r²SCAN predicts that orthorhombic ZnHf<sub>2</sub>N(001) [#63] has an E<sub>surf</sub> of 1.79 J/m². r²SCAN gives cubic VIn<sub>31</sub>N<sub>32</sub> [#221] a volume of 12.5 A^3/atom. r2SCANh predicts that orthorhombic Cu<sub>16</sub>Mo<sub>7</sub>O<sub>32</sub>Se [#23] has a ΔE<sub>f</sub> of -1.26 eV/atom. r2SCAN+rVV10 predicts that NaGdBr4 [P2/c] has a net magnetization of 0.00 μB/atom. r²SCAN predicts that triclinic RuY<sub>11</sub>F<sub>36</sub> [#1] has a shear modulus μ of 53 GPa and a modulus of elasticity in tension of 140 GPa. r²SCAN gives tetragonal InPt<sub>5</sub>Si(111) [#123] a workfunction of 4.94 eV. r2SCAN+D4 gives AlHS [Pnnm] an energy barrier for interlayer sliding of 3.65 meV/Å^2 and an interlayer slip barrier (harder-to-shear interface if there are two) of 3.65 meV/Å^2. r²SCAN gives YNiIn2 [Cmcm] a density of 7.60 g/cc, a formation energy with respect to competing phases of -24 meV/atom, an E<sub>coh</sub> per atom of 3.92 eV/atom and a total DOS at the Fermi energy of 0.41 per eV per atom. r²SCAN gives orthorhombic ε-Ga<sub>2</sub>O<sub>3</sub> a volume of 10.2 A^3/atom. Experimentally, Ga2O3 (C2/m) has a volume of 10.44 Å³/atom (273 K, diffraction). r2SCAN+rVV10 gives Ac4Pt3Te [P63/mmc] a volume of 31.8 A^3/atom. r²SCAN predicts that CsIOF4 [Pnma] has a B<sub>0</sub> of 13 GPa. r²SCAN gives a dilute Al impurity in orthorhombic GaNb<sub>4</sub>C<sub>2</sub> [#63] a dilute heat of solution of Al of -0.16 eV, an Al dissolution enthalpy under solute-saturated conditions of 0.32 eV and a relaxation volume of the Al solute of 0.9 Å3. r²SCAN predicts that the (101) surface of Sc4O5 [I4/m] has a workfunction of 2.93 eV. r2SCAN0 gives Sr23InZr4O32 [Cmmm] a ΔE<sub>f</sub> of -3.09 eV/atom. r²SCAN gives tetragonal Ag<sub>5</sub>Cu [#123] a calculated VBM–CBM gap of 0.00 eV. r²SCAN gives a neutral boron monovacancy in calcite-type InBO<sub>3</sub> a total magnetic moment change ΔM upon vacancy formation of 1 Bohr magnetons. r2SCAN+rVV10 gives a neutral selenium monovacancy in trigonal GaGeSe<sub>3</sub> [#162] a total magnetic moment change ΔM upon vacancy formation of 0.00 Bohr magnetons. r2SCAN+rVV10 gives monoclinic CaBaCl<sub>4</sub> [#13] a density of 2.97 g/cc, a formation energy with respect to competing phases of 28 meV/atom and an E<sub>coh</sub> per atom of 4.51 eV/atom. HSE06 with spin-orbit coupling where it matters, over all directions gives YInO3 [Pnma] a CBM effective mass of 0.39 m_e. r2SCAN+rVV10 predicts that tetragonal CuAg<sub>7</sub>Ba<sub>8</sub>Te<sub>8</sub>F<sub>8</sub>(114) [#119] has an E<sub>surf</sub> of 0.62 J/m². r2SCAN+rVV10 gives tetragonal Ga<sub>2</sub>SbP [#115] a calculated VBM–CBM gap of 0.50 eV. r2SCAN+U predicts that orthorhombic Cu<sub>2</sub>Y<sub>2</sub>O<sub>5</sub>(101) [#33] (remark: may be polar) has an E<sub>surf</sub> of 1.28 J/m². r²SCAN predicts that orthorhombic Ni<sub>4</sub>Ca<sub>3</sub>Ge<sub>4</sub>(103) [#71] (non-spin-polarized) has an E<sub>surf</sub> of 1.07 J/m². r2SCAN+rVV10 gives monoclinic Cs<sub>2</sub>GeSe<sub>4</sub> [#12] a net magnetization of 0.00 μB/atom. a fit to the RPA's screening (on r2SCAN's bands) gives rhombohedral HfSr<sub>4</sub>O<sub>6</sub> [#167] an inverse range of the dielectric screening of 1.40 Å⁻¹. HSE06 gives Ag2BeSiSe4 [I-4] a calculated smallest valence-to-conduction band separation at the same k-point of 2.45 eV and a calculated band gap with SOC of 2.40 eV. r2SCAN+rVV10 predicts that tetragonal Pt<sub>3</sub>YGe(111) [#99] has an E<sub>surf</sub> of 1.50 J/m². r²SCAN gives hexagonal Ta<sub>7</sub>LuO<sub>19</sub> [#188] a separation between the self-trapped electron level and the bottom of the conduction band of 0.71 eV, an energy gain on self-trapping of an excess electron of 0.26 eV and a Ta-centered electron polaron level depth of 0.71 eV. r²SCAN predicts that monoclinic Au<sub>6</sub>AgMg<sub>3</sub> [#11] has a ΔE<sub>f</sub> of -0.43 eV/atom. HSE06+D3 gives hexagonal AlTe [#194] a net magnetization of 0.00 μB/atom. r²SCAN predicts that tetragonal Al<sub>6</sub>NbZr(112) [#123] has a workfunction of 3.95 eV. r²SCAN gives orthorhombic TlPd<sub>2</sub> [#62] a density of 13.27 g/cc, a formation energy with respect to competing phases of 23 meV/atom, an E<sub>coh</sub> per atom of 3.66 eV/atom and a total DOS at the Fermi energy of 0.42 per eV per atom.